Calculated properties

We ran PET-OMat-S (machine-learned potential) on Ga4In2AuAgLa2 [C2] (+1.6% biaxial strain in the (001) plane, other dimensions held) and found that its lowest optical phonon at the zone centre (negative if imaginary) is 35.09 cm⁻¹.
When In2Ti2N [R-3m] is calculated with GGA-PBEsol (remark: without LO-TO splitting), the highest zone-center phonon is 591 cm⁻¹.
When InZnMg [P-62m] (on the lattice of MgZnAl) is calculated with r2SCAN meta-GGA, the density of states within about 0.2 eV of the Fermi level is 0.322 states/eV per atom.
When In2Te5 [I4/m] is calculated with DFT-LDA (remark: without LO-TO splitting), the highest zone-center phonon is 193 cm⁻¹.
When InAgP2Se5S [P1] is calculated with r2SCAN+D3(BJ), the volume is 24 Å³ per atom.
We ran PET-MAD-S 1.6 (machine-learned potential) on SnPdF6 [R-3] (+1.5% biaxial strain in the (0001) plane) and found that its volume is 14 Å³ per atom.
We ran GGA-PBEsol on PdPtRhY [Pmmm] and found that its Poisson's ratio (Hill average) is 0.311, its longitudinal speed of sound in a polycrystal is 4.687 km/s, its transverse speed of sound in a polycrystal is 2.453 km/s and its elastic Debye temperature is 321.5 K.
When ZrHf3CN3 [P3m1] is calculated with r2SCAN meta-GGA, the resistivity from phonons at 300 K (in the basal plane) is 35.08 μΩ cm, the resistivity from phonons at 300 K (along c) is 15.91 μΩ cm, the electron-phonon coupling constant λ is 0.501 and the electrons' mean free path at 300 K is 6.517 nm.
When GeAs2STe3 [R3m] is calculated with rVV10, the volume is 28 Å³ per atom.
We ran HSE06+BSE on AlZn2LiO4 [I-42m] and found that its refractive index at 589 nm with excitons is 1.877.
We ran HISS on Al3N2Sb [I-4m2] and found that its calculated band gap is 0.0 eV.
When VAgCu2Te4 [P-42m] is calculated with PET-OMAD-S (machine-learned potential), the volume is 27 Å³ per atom.
We ran PET-OMat-S (machine-learned potential) on Mg4SSe3 [Pm-3m] (-1% uniaxial strain along [001]) and found that its volume is 20 Å³ per atom.
When Al2CuHf [P4/mmm] is calculated with revTPSS, the calculated band gap is 0.0 eV.
When LiCuInGaTe4 [I-4] is calculated with GAM, the electron effective mass is 0.10 electron masses.
We ran HSE06 hybrid DFT on CuNiCaSi [P-6m2] (remark: doubtful: it includes the strain energy of another functional's geometry) and found that its formation energy is -0.4 eV per atom.
We ran rVV10 on 1T-SiTe2 (+1.2% biaxial strain in the (0001) plane) (remark: without LO-TO splitting) and found that its highest zone-center phonon is 272 cm⁻¹.
We ran r2SCAN meta-GGA on Al4P2AsSb [I-4] and found that its hole mass (harmonic mean over directions) is 0.416 m_e, its shear modulus (Hill average) is 44.60 GPa, its Young's modulus (Hill average) is 112.1 GPa, its elastic constant C11 is 117.9 GPa and its elastic constant C12 is 55.97 GPa.
When WSi3C4 [Amm2] is calculated with r2SCAN meta-GGA, the formation energy is 0.1 eV per atom.
When InPd6Zr [P4/mmm] is calculated with r2SCAN meta-GGA, the formation energy is -0.7 eV per atom.
We ran HSE06 hybrid DFT on AlNi2Fe2 [R-3m] (remark: doubtful: the k-mesh, or the interpolation on it, may be too coarse; without LO-TO splitting) and found that its highest zone-center phonon is 319 cm⁻¹.
We ran HSE06+D3(BJ) on 2H-WS2 and found that its calculated band gap is 1.6 eV. Experiment gives it a band gap of 1.35 eV (2H).
We ran r2SCAN meta-GGA on CdTi2N [Cmcm] (on the lattice of Zr2CdN) and found that its mean distance to the nearest neighbour is 2.310 Å and its mean distance from the Ti site to its first shell of neighbours is 2.181 Å.
When monoclinic Ag2CO3 is calculated with rSCAN, the calculated smallest direct gap is 1.546 eV.
We ran optB88-vdW on TiZrBa2O6 [Fm-3m] (+1.5% uniaxial strain along [111]) and found that its energy relative to the unstrained cell is 2.510 meV/atom and its uniaxial stress, positive in tension is 3.794 GPa.
We ran GGA-PBEsol on ScAlO3 [Pmn21] and found that its static dielectric constant is 8.
When TlNaK2I4 [P2/m] is calculated with PET-OMat-S (machine-learned potential), the lowest optical phonon at the zone centre (negative if imaginary) is 25.36 cm⁻¹.
When NiIr7 [Fm-3m] is calculated with r2SCAN meta-GGA, the magnetic moment is 0.3 μB per atom.
When hcp Fe (+0.75% shear strain between [0001] and [1-100]) is calculated with r2SCAN meta-GGA, the lowest optical phonon at the zone centre (negative if imaginary) is 244.3 cm⁻¹.
When TlAgGeF6 [P312] (-3% biaxial strain in the (0001) plane) is calculated with GGA-PBEsol, the lowest optical phonon at the zone centre (negative if imaginary) is -39.19 cm⁻¹, the mean electronic relative permittivity is 2.497, the long-wavelength refractive index (mean over directions) is 1.580 and the birefringence (extraordinary less ordinary index) is -0.014.
When CuSnAl [Ima2] is calculated with HSE06 hybrid DFT, the density of states within about 0.4 eV of the Fermi level is 0.271 states/eV per atom, the highest zone-centre vibration of the computed cell is 230.8 cm⁻¹ and the energy of mixing from Al2Cu and Sn2Cu in the I4/mcm structure is 45.06 meV/atom.
When W2SrBaO8 [I-4] is calculated with rSCAN (remark: doubtful: it includes the strain energy of another functional's geometry), the formation energy is -2.9 eV per atom.